Calculated properties

Crystal	Symmetry	Case	observed	Method	Remark	Result
ordered HfS1.5Se0.5	P3m1	(0001) biaxial strain, ε = +1.5%	-	PBE+D3(BJ)	-	strain along the (0001) plane normal -0.626 %
NiPtFe2	Pmmm	(010) biaxial strain, ε = -0.8%	-	WC	-	total magnetic moment per atom 1.57 μB per atom
CrPSe4	-	nanosheet, biaxial in-plane strain ε = +1.5%	-	HSE06	-	ionisation energy 6.07 eV
TiNbSi2	Cmmm	-2.4% biaxial strain in the (001) plane	-	PBEsol	-	density of states within about 0.2 eV of the Fermi energy 0.555 states/eV per atom; total energy per atom referenced to zero strain 10.55 meV/atom; average in-plane stress (σxx + σyy)/2 (tensile > 0) -4.385 GPa
Cu3CSe	Pmmm	+0.5% uniaxial strain parallel to [100]	-	SevenNet-l3i5 (machine-learned potential)	-	total energy per atom referenced to zero strain 0.116 meV/atom; σ (uniaxial, tension positive) 0.520 GPa
NiRu	P4/mmm	-	-	PBEsol	-	theoretical density 11.14 g cm⁻³; mean distance to the closest neighbouring atom 2.557 Å; unit cell dimension a 2.557 Å; cell length c 3.641 Å; ⟨d⟩ from the Ni site to its 12 NNs 2.563 Å
GaIn4As2Sb3	Cm	(100) biaxial strain, ε = -0.75%	-	PBEsol	-	unit cell dimension a 14.68 Å; unit-cell edge length b 4.411 Å; cell length c 10.77 Å; theoretical density 5.691 g cm⁻³; mean distance to the closest neighbouring atom 2.619 Å; shortest Sb–X distance (X in the first shell) 2.639 Å
ordered LaMg1.5Cd2.5	Amm2	-	-	LDA	doubtful: it includes the strain energy of another functional's geometry	formation energy from the elements -0.17 eV atom⁻¹
InAlSe3	R-3	-	-	SevenNet-0 (machine-learned potential)	-	average volume per atom 23.9 Å³ per atom
NiCo4Si10	R-3m	-	-	r2SCAN	-	unit cell dimension a 3.761 Å; cell length c 46.10 Å; theoretical density 5.074 g cm⁻³; mean distance to the closest neighbouring atom 2.286 Å; shortest Ni–X distance (X in the first shell) 2.316 Å; largest Ni–ligand distance in the first coordination shell 2.358 Å
ordered Mg0.25Zn0.75O	P3m1	(0001) biaxial strain, ε = -3%	-	PET-MAD-S 1.6 (machine-learned potential)	-	total energy per atom referenced to zero strain 15.32 meV/atom; average in-plane stress (σxx + σyy)/2 (tensile > 0) -7.079 GPa
Sr3HfTi2O9	P4/mmm	at 4 GPa	-	PBE	-	change in cell volume -2.293 %
B1 cerium monosulfide	-	-	bulk modulus 82 GPa	MS2	-	bulk modulus K 95 GPa
TaBa2ScO6	P4/mmm	P4/mmm chemical order, 33% hetero-pairs	-	SevenNet-0 (machine-learned potential)	-	relative energy E_rel (reference: Pmm2 ordering) 0.662 meV/atom
Mn2CO	R-3m	-	-	LDA	-	formation energy from the elements -0.65 eV atom⁻¹
Pb2AlPd3Br2	Imm2	-	-	r2SCAN	-	density of states within about 0.2 eV of the Fermi energy 0.338 states/eV per atom
tetragonal lithium indium oxide	-	(001) biaxial strain, ε = -2.4%	-	PBE+D3	-	total energy per atom referenced to zero strain 9.429 meV/atom; average in-plane stress (σxx + σyy)/2 (tensile > 0) -5.627 GPa
Si3C	R3m	-	-	PBE	-	density of states at the Fermi level 0.184 states/eV per atom; mean Fermi velocity ⟨vF⟩ 6.759 10⁵ m/s
lead zirconium oxide	Pnma	-	-	PBE	-	average electron effective mass 0.40 m_0
PtZrSe2Te2	-	nanosheet	-	LDA	doubtful	workfunction 4.65 eV
Ga5AlP6	P3m1	-0.5% uniaxial strain along [1-100]	-	PBE	-	unit cell dimension a 3.868 Å; cell length c 19.19 Å; theoretical density 3.737 g cm⁻³; mean distance to the closest neighbouring atom 2.376 Å; shortest P–X distance (X in the first shell) 2.373 Å; largest P–ligand distance in the first coordination shell 2.393 Å
Pb2C	Imma	-	-	PBE	-	density of states within about 0.2 eV of the Fermi energy 0.422 states/eV per atom
ZnCuO2	P4mm	on the lattice of ZnSnO2	-	rev-vdW-DF2	doubtful	density of states within about 0.2 eV of the Fermi energy 0.264 states/eV per atom
zinc-blende cadmium(II) sulfide	-	-	volume 24.81 Å³/atom (diffraction)	PW91	-	average volume per atom 25.6 Å³ per atom